Calculated properties

Formula  Space group  Case  Functional  Remark  Result  experiment
Ti2ZnAl3  R-3m  -  HISS  -  volume 15.3 Å³/atom  -
FeIr3  Fmmm  -  hybrid DFT (HSE06)  -  electronic density of states near the Fermi level (within about 0.4 eV) 0.457 states/eV per atom; spin polarization near the Fermi level -2.26 %; highest spin magnetic moment among all atomic sites 3.580 μB  -
SrO  P63/mmc  input structure: wurtzite (B4)  DFT (PBEsol)  -  total (electronic + ionic) dielectric constant 10.3  SrO (Fm-3m): static permittivity 13
CdB2SiO6  R-3  -  revPBE0  without LO-TO splitting  highest-frequency Γ mode without LO–TO splitting 1269 cm^-1  -
CsRbLiInH6  P3m1  +1.6% biaxial strain in the (0001) plane  PET-MAD-S 1.6 (machine-learned potential)  -  volume 17.7 Å³/atom  -
InGaAl2P4  P-42m  -  DFT (PBEsol)  -  calculated direct gap Eg,dir 1.533 eV  -
layered LiMoO2  R-3m  -  vdW-DF-cx  -  electronic density of states near the Fermi level (within about 0.4 eV) 0.251 states/eV per atom  -
In2GeBi2  C2/m  -  DFT (PBEsol)  -  volume 26.7 Å³/atom  -
CaGaAlS4  P4/nbm  -  BLYP  -  effective mass of electrons 0.39 mₑ  -
ScLiGa2  R-3m  -  hybrid DFT (HSE06)  -  electronic density of states near the Fermi level (within about 0.2 eV) 0.261 states/eV per atom; ⟨vF⟩ 6.281 10⁵ m/s  -
TiAl3-type Pd3In  I4/mmm  uniaxial strain ∥ [110]: +0.75%  PET-OMat-S (machine-learned potential)  -  volume 16.5 Å³/atom  -
Zr2SnS5Se  P3m1  at 1 GPa  PET-OMAD-S+D3(BJ) (machine-learned potential)  -  volume 20.6 Å³/atom  -
Cs2Ba2AsSb  P4mm  -  PET-OMAD-S (machine-learned potential)  without LO-TO splitting  highest-frequency Γ mode without LO–TO splitting 119 cm^-1  -
KLi2Bi  R-3m  -  hybrid DFT (HSE06)  -  volume 29.4 Å³/atom  -
CuPt-ordered InAlP2  R3m  at 4 GPa  SevenNet-0 (machine-learned potential)  -  volume 22.3 Å³/atom  -
CsK2I3  P-3m1  -  hybrid DFT (HSE06)  -  calculated energy band gap 4.84 eV  -
RhCuAl2  P4/mmm  -  PET-OMAD-S (machine-learned potential)  -  volume 13.0 Å³/atom  -
Y2ZnCo3  R-3m  -  PET-OMat-S (machine-learned potential)  -  formation energy per atom -0.20 eV atom⁻¹  -
HgSn4S5  R-3m  -  MACE-MPA-0 (machine-learned potential)  -  stiffness matrix element C11 44.44 GPa; stiffness matrix element C12 84.64 GPa; stiffness matrix element C13 51.82 GPa; stiffness matrix element C33 74.52 GPa; stiffness matrix element C44 -65.76 GPa  -
LaFeF6  Fm-3m  -1.6% biaxial strain in the (110) plane  PBEsol+U  -  highest spin magnetic moment among all atomic sites 4.525 μB  -
Rb2BiSbO4  C2  -3% uniaxial strain along [100]  RS-DDH+SOC  -  calculated direct gap Eg,dir 3.854 eV  -
RbClF  I4/mmm  -  DFT (PBEsol)  -  stiffness matrix element C33 60.70 GPa; stiffness matrix element C44 4.53 GPa; Voigt-Reuss-Hill Poisson ratio ν_VRH 0.317; polycrystalline P-wave velocity 3.259 km s⁻¹; polycrystalline shear wave velocity 1.689 km s⁻¹; Debye temperature derived from elastic moduli 194.4 K  -
PbSiO3  Pm-3m  under biaxial strain of -4.5% in the (001) plane  BLYP  -  E_strain 31.33 meV/atom; avg. in-plane stress (+ = tension) -10.97 GPa  -
Li2MgZnN2  R3m  +4.5% [11-20]/[1-100] shear strain  DFT (r2SCAN)  -  lowest q = 0 optical phonon frequency ν_opt (minus sign if imaginary) 197.0 cm^-1; mean electronic dielectric constant ε∞ 5.329; directionally averaged long-wavelength refractive index 2.308  -
Cd2STe  P-4m2  uniaxial strain ∥ [100]: +2.4%  PET-MAD-S 1.6 (machine-learned potential)  -  E_strain 1.827 meV/atom; uniaxial stress (+ tensile, − compressive) 0.862 GPa  -
SnO2  I-4  -  HSEsol  -  calculated energy band gap 4.04 eV  SnO2 (P42/mnm): band gap 3.6 eV (300 K, optical)
La2Ga3Ge  Pmm2  -  PET-MAD-S 1.6 (machine-learned potential)  -  formation energy per atom -0.82 eV atom⁻¹  -
Fe2Co3Ge  P-3m1  -3% uniaxial strain along [0001]  hybrid DFT (HSE06)  -  electronic density of states near the Fermi level (within about 0.2 eV) 0.111 states/eV per atom; spin polarization near the Fermi level 99.93 %; highest spin magnetic moment among all atomic sites 3.313 μB; E_strain 13.19 meV/atom; uniaxial stress (+ tensile, − compressive) -12.25 GPa  -
SrGe2Br3Cl3  Cm  -  DD-r2SCANH  doubtful: the cells may differ in a second way, such as a distortion that only some of them made, so their differences needn't come from the stated change  calculated energy band gap 4.21 eV  -
HfPd2Mn  I4/mmm  -  PET-OMat-S (machine-learned potential)  -  VRH shear modulus G 51.05 GPa; E_VRH 132.0 GPa; stiffness matrix element C11 129.2 GPa; stiffness matrix element C12 70.69 GPa; stiffness matrix element C13 101.5 GPa; stiffness matrix element C33 202.8 GPa  -
ZrTi2Pt3Si3  P3m1  under biaxial strain of +2% in the (0001) plane  PBEsol0  -  calculated energy band gap 2.26 eV  -
Zr2MoC2N  P-3m1  -  DFT (PBEsol)  -  ab-plane ρ × λ 13.04 10⁻¹⁶ Ω m²; ρλ along the c-axis 16.73 10⁻¹⁶ Ω m²; Voigt-Reuss-Hill Poisson ratio ν_VRH 0.238; polycrystalline P-wave velocity 8.232 km s⁻¹; polycrystalline shear wave velocity 4.827 km s⁻¹; Debye temperature derived from elastic moduli 706.3 K  -